Task: estimate the DFT-r2SCAN result for Ba2Ru2ZnSb4 (P4/nmm).
Answer: ΔHf -0.60 eV atom⁻¹

Q: What does DFT-r2SCAN give for SrAlSbO4 (Pnma)?
A: The theoretical density is 4.83 g/cm3, the E_hull (compound itself excluded from the hull) is 12 meV per atom and the E_coh is 5.42 eV atom⁻¹.

In experiments on SnO (P4/nmm), the volume is 17.46 Å³/atom (diffraction).
Q: What does r²SCAN+rVV10 give for SnO (P21/c)?
A: The volume per atom is 19.1 Å³/atom.

Task: estimate the DFT-r2SCAN result for the CoPd5Si2 (110) surface (P-4).
Answer: E_vac − EF 4.95 eV

As measured, Mn3Ge (P63/mmc) has a bulk modulus of 65.9 GPa (hexagonal kagome, antiferromagnetic, single crystal, 300 K, resonant ultrasound spectroscopy).
Task: estimate the DFT-r2SCAN result for hexagonal Mn3Ge.
Answer: B0 70 GPa

Q: What does DFT-r2SCAN give for BaHfAg4 (Pmma)?
A: The ΔHf is -0.16 eV atom⁻¹.

Q: What does r²SCAN+rVV10 give for Sr5As2S2 (P21/c)?
A: The ΔHf is -1.84 eV atom⁻¹.

Q: What does DFT-r2SCAN give for Mg3O2 (P-3m1)?
A: The theoretical density is 3.00 g/cm3, the E_hull (compound itself excluded from the hull) is 172 meV per atom, the E_coh is 4.37 eV atom⁻¹ and the total density of states (TDOS) at EF is 0.08 per eV per atom.

Task: estimate the PET-MAD, harmonic, on a structure that the potential relaxed and DFT didn't result for Ge3SiTe5 (P-3).
Answer: lowest zone-center optical phonon frequency (MLIP, imaginary shown as negative) 9 cm^-1, highest zone-centre mode wavenumber from an ML force field neglecting LO/TO splitting 463 cm^-1, minimum phonon frequency over cell-doubling q-points with a machine-learned interatomic potential (negative values denote imaginary frequencies) 5 cm^-1, MLIP minimum phonon frequency ω_min (negative if imaginary, otherwise 0) 0 cm^-1, maximum phonon frequency (machine-learning potential) 465 cm^-1 and average phonon frequency from a machine-learning interatomic potential 128 cm^-1

Q: What does DFT-r2SCAN give for Na2Ti3N4 (P-3m1)?
A: The magnetic moment is 0.00 μB per atom.

Task: estimate the DFT-r2SCAN result for DyVO4 (Cmc21) (remark: 4f moments left out).
Answer: magnetic moment 0.00 μB per atom

Q: What does DFT-r2SCAN give for La2GdO4 (P-3m1)?
A: The maximum atomic magnetic moment μ_max is 6.90 μB, the spontaneous magnetization is 0.00 T and the lowest energy among non-FM spin configurations, referenced to FM is -33 meV per magnetic atom.

Task: estimate the r²SCAN+rVV10 result for the K3TiMn2As3S (001) surface (Cm) (remark: may be polar).
Answer: surface energy γ 0.31 J m⁻²

Task: estimate the r²SCAN+rVV10 result for Sn2O4Se (Cm).
Answer: volume per atom 14.6 Å³/atom

Task: estimate the PBEsol+DMFT at 600 K with a fixed double counting result for Cr3Mn3C (Fd-3m) (double counting: fixed, bands: pbesol, kelvin: 600).
Answer: magnetic-ion character at the poorer band edge in DMFT, set to 0 if gapless or if a wide band determines the gap 0.00 %

Task: estimate the DFT-r2SCAN result for Cu2Ga5O2N (P2/m) (no spin).
Answer: ΔHf -0.81 eV atom⁻¹

Task: estimate the DFT-r2SCAN result for Lu6MnCo9Si2 (P-3m1).
Answer: volume per atom 14.8 Å³/atom

Q: What does r²SCAN+rVV10 give for TcClF3 (P21)?
A: The volume per atom is 16.7 Å³/atom.

Task: estimate the r²SCANh result for K2MnO4 (Pnma) (remark: the magnetic order is undecided).
Answer: magnetic moment 0.14 μB per atom

Q: What does DFT-PBEsol give for the MgScV2MoN5 (10-13) surface (P63mc)?
A: The surface energy γ is 2.10 J m⁻².

Q: What does r²SCAN with spin-orbit coupling in second variation give for Fe5B3 (I4/mcm)?
A: The orbital moment mL of the most magnetic atom calculated with r²SCAN is 0.039 μB.

Task: estimate the DFT-HSE06 result for SiB2O5 (R32).
Answer: calculated direct band gap 7.78 eV

Q: What does DFT-r2SCAN give for Ba2LuO3(O2) (C2/m)?
A: The ΔHf is -2.65 eV atom⁻¹.

Task: estimate the DFT-r2SCAN result for Mg2Fe2O5 (P-3m1).
Answer: magnetisation μ₀M with spins free to rotate 0.00 T and resultant moment per magnetic site with spin orientations relaxed 0.00 μB